DFT results

| Compound | Space group | System | Theory | Remark | Result | experiment |
|---|---|---|---|---|---|---|
| Ca2Mg2HfScGe4 | Amm2 | +1.6% biaxial strain in the (001) plane | PBEsol | - | largest Ge–ligand distance in the first coordination shell 3.066 angstrom; ε_⊥ (normal to the (001) plane) -0.695 % | - |
| Na3SbAs2Cl2 | Fmm2 | at 6 GPa | PBEsol | - | cell volume per atom 20.2 Å³ per atom | - |
| Al2PAs | R3m | - | GFN1-xTB (tight binding) | - | Hill-averaged shear modulus G_H 33.58 GPa; Young's modulus (Voigt–Reuss–Hill average) 86.63 GPa; C11 122.0 GPa; C12 47.34 GPa; C13 38.04 GPa; C33 127.5 GPa | - |
| In2GaAlAs4 | Pmm2 | -1.6% biaxial strain in the (100) plane | PBEsol | - | lattice constant a 4.205 angstrom; lattice parameter b 8.180 angstrom; c-axis lattice parameter 5.783 angstrom; theoretical density 5.226 g/cm3; average nearest-neighbor distance ⟨d_NN⟩ 2.493 angstrom; shortest In nearest-neighbour distance 2.587 angstrom | - |
| InGaAl2O6 | R3 | -2.4% biaxial strain in the (10-10) plane | PBEsol | - | energy difference ΔE with respect to the unstrained lattice 14.14 meV atom⁻¹; mean in-plane stress σ_∥ (positive = tensile) -9.414 GPa | - |
| B2 NiAl | Pm-3m | - | PBE | - | theoretical density 5.879 g/cm3; average nearest-neighbor distance ⟨d_NN⟩ 2.505 angstrom; lattice constant a 2.892 angstrom; shortest Ni–X distance (X any atom) 2.505 angstrom | density 5.86 g/cm³, a = 2.887 Å (B2 (CsCl type), stoichiometric) |
| MnTe | F-43m | at 3 GPa | PBE | - | net magnetic moment μ 2.45 μ_B/atom | - |
| PbAl2ZrO6 | P4/mmm | - | MACE-MPA-0 (machine-learned potential) | - | C44 125.1 GPa; ν_H 0.233; longitudinal sound speed in the polycrystalline material 6.725 km s⁻¹; isotropic aggregate V_S 3.969 km s⁻¹; elastic Debye temperature θ_D 596.9 K | - |
| PbSiCSn | R3m | - | rev-vdW-DF2 | - | lattice constant a 3.199 angstrom; c-axis lattice parameter 27.03 angstrom; theoretical density 7.609 g/cm3; average nearest-neighbor distance ⟨d_NN⟩ 2.253 angstrom | - |
| Ca2SrP2O8 | R-3m | +2.4% uniaxial strain along [0001] | HSE06@PBE | - | calculated energy gap 7.40 eV | - |
| SbVS4 | P63/mmc | spins ferromagnetic | PBE+D3(BJ) | - | lattice constant a 3.400 angstrom; c-axis lattice parameter 23.19 angstrom; theoretical density 4.305 g/cm3; average nearest-neighbor distance ⟨d_NN⟩ 2.509 angstrom | - |
| β-silicon nitride | P63/m | started as P63/m | PBEsol | without LO-TO splitting | highest Γ-point phonon frequency 1041 cm^-1 | highest zone-centre phonon 1047 cm⁻¹ (Raman) |
| NaZn2Al2 | I4/mmm | - | PBEsol | - | lowest zone-center optical phonon frequency (negative if imaginary) 102.1 cm^-1 | - |
| titanium monosilicide | Cmmm | -1.5% biaxial strain in the (001) plane | PBEsol | - | lowest zone-center optical phonon frequency (negative if imaginary) 154.7 cm^-1 | - |
| hafnium triselenide | - | 2D sheet | PBEsol | - | average nearest-neighbor distance ⟨d_NN⟩ 2.543 angstrom; separation of the outermost nuclei along the surface normal 6.079 angstrom; lattice constant a 3.693 angstrom; lattice parameter b 5.359 angstrom; Se-site bond length averaged over the 4 nearest neighbours 2.720 angstrom | - |
| HfPtS4 | P2/m | +2% biaxial strain in the (100) plane, other dimensions held | PBE+D3(BJ) | - | average nearest-neighbor distance ⟨d_NN⟩ 2.456 angstrom; shortest S nearest-neighbour distance 2.431 angstrom; largest S–ligand distance in the first coordination shell 2.559 angstrom | - |
| SnTeO4 | Cmmm | - | PBEsol | - | orientationally averaged effective hole mass (harmonic average) 0.616 m_e | - |
| NaLiNb2O6 | R3 | +1.5% shear strain between [0001] and [11-20] | PBEsol | - | calculated lowest direct band-gap energy E_dir 3.090 eV | - |
| Co4HfZrSi4 | C2/m | - | PET-OMat-S (machine-learned potential) | - | cell volume per atom 13.5 Å³ per atom | - |
| Mg4SSeTe2 | I4/mmm | - | LDA | - | electron effective mass m* 0.24 m_e | - |
| Fe3Co2Ni | Cmmm | +0.75% biaxial strain in the (010) plane | EAM (force field) | doubtful: it relaxed to a cell whose proportions differ from the given one's by over 8% | energy difference ΔE with respect to the unstrained lattice 1.267 meV atom⁻¹; mean in-plane stress σ_∥ (positive = tensile) 2.321 GPa | - |
| AgGaSSe | - | sheet | LDA | doubtful | E_vac − E_F 5.50 eV | - |
| GaBP2 | P3m1 | -1% uniaxial strain along [0001] | PBE | - | energy difference ΔE with respect to the unstrained lattice 1.458 meV atom⁻¹; applied uniaxial stress (σ > 0 for tension) -2.882 GPa | - |
| zinc-blende aluminum nitride | - | - | GW (G0W0@PBE) | - | calculated lowest direct band-gap energy E_dir 5.589 eV | AlN (F-43m): smallest direct gap 5.93 eV (film, spectroscopic ellipsometry) |